DFT results

B3P2As (P3m1)
functional: evGW0@r2SCAN
calculated widest gap near the Fermi level: 1.720 eV
calculated gap between filled and empty levels: 1.720 eV

hexagonal intermetallic Zr2Zn2GaAl (11-20) (No. 187), 4.3 Å thick
functional: DFT-r2SCAN
work function: 4.36 eV

rhombohedral BaFe2P2O8 (No. 148)
functional: HLE16
largest spin moment on one atom: 3.639 μB
experimental value: ordered moment 5 μB (for Fe, powder neutron diffraction)

hexagonal intermetallic Mg3Ru2Ga3 (No. 189)
functional: WC
density of states within about 0.4 eV of the Fermi level: 0.484 states/eV per atom

trigonal intermetallic PdCuSn2 (11-20) (No. 164), 4.1 Å thick
functional: DFT-r2SCAN
surface energy: 0.92 J/m²

orthorhombic hafnium tantalum carbide (HfTa2C2) (No. 71), (010) facet, 6.5 Å thick
functional: DFT-PBEsol
density of states within about 0.2 eV of the Fermi level: 0.463 states/eV per atom

Pt4GeSi (P4/mmm), In substituting for Ge, 1 in 4
functional: DFT-r2SCAN
lattice constant a: 3.954 Å
lattice constant c: 6.296 Å
mean distance from the doped site to its 8 nearest neighbours: 2.682 Å
change in volume per atom: 2.300 %

monoclinic indium gold arsenide (InAuAs2) (No. 12), (010) facet, 7.4 Å thick
functional: r2SCAN+SOC
density of states within about 0.2 eV of the Fermi level: 0.398 states/eV per atom

monoclinic intermetallic Y3Cu2Ga9 (No. 12)
functional: DFT-r2SCAN
density of states within about 0.4 eV of the Fermi level: 0.318 states/eV per atom

Ti2PdSi2 (P4/mbm), (100) surface, 12.4 Å film
functional: DFT-r2SCAN
work function: 3.73 eV

orthorhombic BaP2O4H4 (No. 68), substitutional F impurity at the O site, 1/16 substitution
functional: HSE06+D3(BJ)
remark: doubtful
calculated widest gap near the Fermi level: 2.788 eV

hexagonal intermetallic RuIr3 (No. 194)
functional: DFT (LDA)
density of states within about 0.2 eV of the Fermi level: 1.091 states/eV per atom

monoclinic Cd2Si2P3As (No. 5)
functional: DFT-HSE06
mean distance from Si to its 4 nearest neighbours: 2.278 Å

tetragonal intermetallic PtAg5 (110) (No. 123), 6.0 Å thick
functional: DFT-HSE06
remark: doubtful
density of states within about 0.2 eV of the Fermi level: 0.349 states/eV per atom

L12 Pt3Sn (Pm-3m), Al substituting for Sn, 1 in 8
functional: rev-vdW-DF2
substitution energy: -1.82 eV

NbFeP (Pnma)
functional: DFT-r2SCAN
remark: doubtful: it includes the strain energy of another functional's geometry
formation energy: -0.77 eV per atom